Computed values

HISS run on Zr2SnS2Se4 [P3m1] finished: calculated smallest direct gap = 2.215 eV
HSE06 hybrid DFT run on CaMg5Bi4 [P-3m1] finished: calculated smallest direct gap = 0.632 eV
r2SCAN+SOC run on MgAl2SeSTe2 [P1] finished: calculated smallest direct gap = 2.328 eV
DD-r2SCANH run on MgCd2S3 [I-4m2], +0.5% uniaxial strain along [001] finished: calculated smallest direct gap = 3.291 eV
WC run on ScAlN2 [I4_1/amd], at 4 gigapascals finished: calculated smallest direct gap = 0.960 eV
DD-r2SCANH run on B2CS [I-42d] finished: calculated smallest direct gap = 2.419 eV
HSE06 hybrid DFT run on SrAl2Ge2O8 [P-3] finished: calculated smallest direct gap = 5.875 eV
GW (G₀W₀@PBEsol) run on Li4AgCl5 [R3m], uniaxial [1-100] strain of -1% finished: calculated smallest direct gap = 4.893 eV
N12-SX run on Zr2PtNiGe2 [P-4m2] finished: calculated smallest direct gap = 1.068 eV
DD-RSH-CAM run on Sc2SSe2 [C2/m] finished: calculated smallest direct gap = 2.578 eV
GGA-PBEsol run on Lu3GaO6 [Cmc2_1], at 12 gigapascals finished: calculated smallest direct gap = 3.355 eV
HSE06 hybrid DFT run on Ga4AlAs3Sb2 [R3m] finished: calculated smallest direct gap = 0.391 eV
HSE06 hybrid DFT run on SnSiGe2 [Pmm2] finished: calculated smallest direct gap = 0.523 eV
evGW0@r2SCAN run on YZnAsO [P4/nmm] finished: calculated smallest direct gap = 1.917 eV [measured: band gap 1.9 eV (optical)]
GGA-PBEsol run on Cs3TaS4 [I-43m] finished: calculated smallest direct gap = 2.672 eV
mBJ run on stannite copper cadmium tin sulfide [I-42m], uniaxial [100] strain of +3.6% finished: calculated smallest direct gap = 0.500 eV [measured: unstrained Cu2CdSnS4 (tetragonal, I-42m): band gap 1.39 eV]
DFT-LDA run on sodium auride [Fm-3m] finished: calculated smallest direct gap = 1.285 eV
HISS run on perovskite potassium zinc fluoride, at 20 gigapascals finished: calculated smallest direct gap = 10.87 eV
HSE06 hybrid DFT run on Mg2CdZnSe4 [P-42m] finished: calculated smallest direct gap = 2.648 eV
GW (G₀W₀@r2SCAN) run on chalcostibite copper antimony disulfide [Pnma], uniaxial [001] strain of -0.5% finished: calculated smallest direct gap = 1.145 eV [measured: unstrained CuSbS2 (Pnma): smallest direct gap 1.6 eV (300 K, optical absorption)]
DSH run on MgSnO3 [R-3c] finished: calculated smallest direct gap = 5.224 eV
HSE12s run on Ge3Si5 [R3m], under uniaxial strain of +1.6% in the [0001] direction, other dimensions fixed finished: calculated smallest direct gap = 1.545 eV, energy relative to the unstrained cell = 3.236 meV/atom, uniaxial stress, positive in tension = 3.050 GPa
HSE06 hybrid DFT run on alumina [R3m], (10-10)-plane biaxial strain: +2.4%, cell clamped out of plane finished: calculated smallest direct gap = 5.636 eV, energy relative to the unstrained cell = 15.32 meV/atom, mean in-plane stress, positive in tension = 11.17 GPa [measured: unstrained Al2O3 (sapphire, R-3c): band gap 9.25 eV]
HISS run on Al6P2AsSb3 [P3m1], (11-20)-plane biaxial strain: -1.5% finished: calculated smallest direct gap = 1.115 eV, energy relative to the unstrained cell = 5.332 meV/atom, mean in-plane stress, positive in tension = -2.309 GPa
HSE06 hybrid DFT run on RbC [Immm] finished: calculated smallest direct gap = 4.472 eV
r2SCAN meta-GGA run on Li2SrPbP2 [P-3m1] finished: calculated smallest direct gap = 1.230 eV
GW (G₀W₀@r2SCAN) run on Sc2ZnSnO6 [R3], uniaxial [0001] strain of +2% finished: calculated smallest direct gap = 5.065 eV
HSE03 run on Ga2AlAs3 [I-4m2], at 0.5 gigapascals finished: calculated smallest direct gap = 1.648 eV
DD-r2SCANH run on Li2TlAsI6 [R-3], uniaxial [0001] strain of +1% finished: calculated smallest direct gap = 3.079 eV
HSE06 hybrid DFT run on YSc2Al3N6 [P-3m1] finished: calculated smallest direct gap = 2.064 eV
HSE06 hybrid DFT run on Cd6Te5Se [Cm], (010)-plane biaxial strain: +1.5% finished: calculated smallest direct gap = 1.218 eV, energy relative to the unstrained cell = 3.116 meV/atom, mean in-plane stress, positive in tension = 0.974 GPa
TM run on YAlIn2N4 [P-42m] finished: calculated smallest direct gap = 1.205 eV